Calculated properties

CaMg<sub>14</sub>Zr (space group P4/mmm), neutral zirconium antisite on the magnesium site (ZrMg) (site 4 of 5), 32-atom supercell, elemental reference states
functional: r2SCAN
formation enthalpy: 0.19 eV

Mg<sub>2</sub>Zr<sub>2</sub>Ti (space group I4/mmm)
functional: r²SCAN+D3(BJ)-ATM
calculated bandgap: 0.00 eV

magnesium oxide (space group Fm-3m), gallium incorporated on the magnesium sublattice (GaMg), substitution level 1/16
functional: PBEsol
remark: doubtful: the moment doesn't fit the electron count, so bands are partly filled on this k-mesh
total spin magnetic moment of the cell: 0.594 Bohr magnetons
largest on-site spin moment: 0.133 Bohr magnetons

Ga<sub>7</sub>AlP<sub>8</sub> (space group Cm)
functional: r²SCAN+D3(BJ)
calculated maximum gap around the Fermi energy: 0.989 eV
calculated HOMO-LUMO energy gap ΔE<sub>HL</sub>: 0.989 eV

dicalcium silicate (space group C2/c), (010) facet, film thickness 11.0 Å
functional: HSE06
electron affinity χ: 2.25 eV

BaPd<sub>2</sub>Ga (space group R-3m), (11-20) facet, film thickness 8.8 Å
functional: PET-OMat-S (machine-learned potential)
surface formation energy: 0.73 J m⁻²

Sr<sub>2</sub>Pb (space group Pnma), (001) facet, film thickness 10.1 Å
functional: HSE06
calculated minimum direct band gap: 0.326 eV

In<sub>2</sub>Al<sub>3</sub>P<sub>2</sub>As<sub>3</sub> (space group Cm), tellurium incorporated on the phosphorus sublattice (TeP) (next to 4 Al), substitution level 1/6
functional: PBEsol
energy of substitution: 1.05 eV

Mg<sub>3</sub>AuZn<sub>2</sub> (space group P4/mmm)
functional: LDA
density of electronic states g(E) within roughly 0.4 eV on either side of the Fermi level: 0.284 states/eV per atom

Ni<sub>6</sub>AgS<sub>8</sub> (space group R-3), chlorine incorporated on the sulfur sublattice (ClS) (next to 1 Ag and 3 Ni), substitution level 1/16
functional: PBEsol
density of electronic states g(E) within roughly 0.4 eV on either side of the Fermi level: 0.604 states/eV per atom

inverse trirutile Cr<sub>2</sub>TeO<sub>6</sub>, (001) facet, film thickness 13.7 Å
functional: HSE06
surface formation energy: 2.08 J m⁻²

zircon-type holmium orthovanadate, (110) facet, film thickness 7.5 Å
functional: PET-OMat-S+D3(BJ) (machine-learned potential)
surface formation energy: 1.01 J m⁻²

α-silicon nitride, magnesium incorporated on the silicon sublattice (MgSi) (site 1 of 2), substitution level 1/12
functional: PBEsol+SOC
calculated maximum gap around the Fermi energy: 4.160 eV
calculated HOMO-LUMO energy gap ΔE<sub>HL</sub>: 0.000 eV
experimental value: undoped Si3N4 (P31c): optical gap 5.6 eV (powder, diffuse reflectance edge)

MgLaSn (space group P4/nmm)
functional: r²SCAN-L
remark: doubtful: it includes the strain energy of another functional's geometry
heat of formation: -0.63 eV per atom

AlSeO<sub>4</sub>F (space group P-1), neutral aluminum vacancy (VAl) (site 1 of 2), 28-atom supercell
functional: r2SCAN
total spin magnetic moment of the cell: 3 Bohr magnetons
largest on-site spin moment: 0.539 Bohr magnetons

niobium (space group Cccm), (001) facet, film thickness 14.4 Å
functional: EAM (force field)
surface formation energy: 1.80 J m⁻²
experimental value: Nb (Im-3m): mean surface energy 2.1 J/m² (high temperature, near melting point)

Ga4TeSeS2 (space group Pm)
functional: HSE06+D3
a: 6.473 Å
cell length b: 3.755 Å
unit-cell edge length c: 8.514 Å
mass density: 4.528 g/cm3
average nearest-neighbor distance: 2.392 Å
conventional unit-cell parameter β: 103.1 deg

GaSI (space group Pmn2<sub>1</sub>)
functional: HSE06+D3(BJ)
calculated maximum gap around the Fermi energy: 2.022 eV
calculated HOMO-LUMO energy gap ΔE<sub>HL</sub>: 2.022 eV

HfCuZn (space group P31m), indium incorporated on the zinc sublattice (InZn), substitution level 1/9
functional: r2SCAN
a: 6.808 Å
unit-cell edge length c: 3.562 Å
average of the 12 shortest interatomic distances from the doping site: 2.888 Å
relative change in volume per atom: 1.698 %

Sr3Ta2TiO9 (space group P-3m1), neutral Sr vacancy (site 1 of 2), 45-atom cell
functional: HSE06
density of electronic states g(E) within roughly 0.4 eV on either side of the Fermi level: 0.182 states/eV per atom

Ni4Au3 (space group I4/mmm), (100) surface, 5.5 Å film
functional: r2SCAN
remark: doubtful
vacuum work function: 4.74 eV

Mg<sub>2</sub>AuIn (space group P4/mmm), lead incorporated on the indium sublattice (PbIn), substitution level 1/8
functional: r2SCAN
remark: doubtful: the k-mesh, or the interpolation on it, may be too coarse
a: 3.327 Å
unit-cell edge length c: 7.302 Å

Ru3P2 (space group P-3m1), neutral P vacancy, 30-atom cell
functional: PBEsol
density of electronic states g(E) within roughly 0.4 eV on either side of the Fermi level: 0.651 states/eV per atom

In<sub>6</sub>N<sub>5</sub>As (space group P31m), neutral arsenic antisite on the indium site (AsIn) (site 3 of 3), 36-atom supercell, elemental reference states
functional: LDA
remark: doubtful: it includes the strain energy of another functional's geometry
formation enthalpy: 1.75 eV

Ti<sub>2</sub>W (space group P2<sub>1</sub>/m), (010) facet, film thickness 11.2 Å
functional: r²SCAN+SOC
density of electronic states g(E) within roughly 0.2 eV on either side of the Fermi level: 1.210 states/eV per atom

uranium diantimonide (space group P4/nmm), phosphorus incorporated on the antimony sublattice (PSb) (5-fold site), substitution level 1/16
functional: r2SCAN
remark: doubtful: it includes the strain energy of another functional's geometry
energy of substitution: -1.60 eV

VO<sub>3</sub> (space group C2/m), nitrogen incorporated on the oxygen sublattice (N<sub>O</sub>) (site 4 of 6), substitution level 1/24
functional: r²SCAN+D3(BJ)
remark: doubtful: the moment doesn't fit the electron count, so bands are partly filled on this k-mesh
total spin magnetic moment of the cell: 4.626 Bohr magnetons
largest on-site spin moment: 0.792 Bohr magnetons

potassium trifluoroargentate(II) (space group Pnma)
functional: r2SCAN
atomic volume: 15.8 Å^3/atom
experimental value: volume 16.09 Å³/atom (293 K, diffraction)

LiBi<sub>3</sub>O<sub>4</sub>At<sub>2</sub> (space group C2), chlorine incorporated on the oxygen sublattice (ClO), substitution level 1/12
functional: HSE06
remark: doubtful: it includes the strain energy of another functional's geometry
energy of substitution: 2.54 eV

MgBe<sub>2</sub>P<sub>2</sub> (space group P-3m1), neutral phosphorus vacancy (VP), 45-atom supercell
functional: SCAN
calculated maximum gap around the Fermi energy: 1.446 eV
calculated HOMO-LUMO energy gap ΔE<sub>HL</sub>: 0.000 eV

La2Ni2Ga (space group P4/mbm)
functional: mBEEF
remark: doubtful: it includes the strain energy of another functional's geometry
heat of formation: -0.47 eV per atom

In<sub>6</sub>TeO<sub>12</sub> (space group R-3), sulfur incorporated on the oxygen sublattice (SO) (2-fold site), 4.17% S substitution
functional: TASK
median energy of optical transitions: 9.856 eV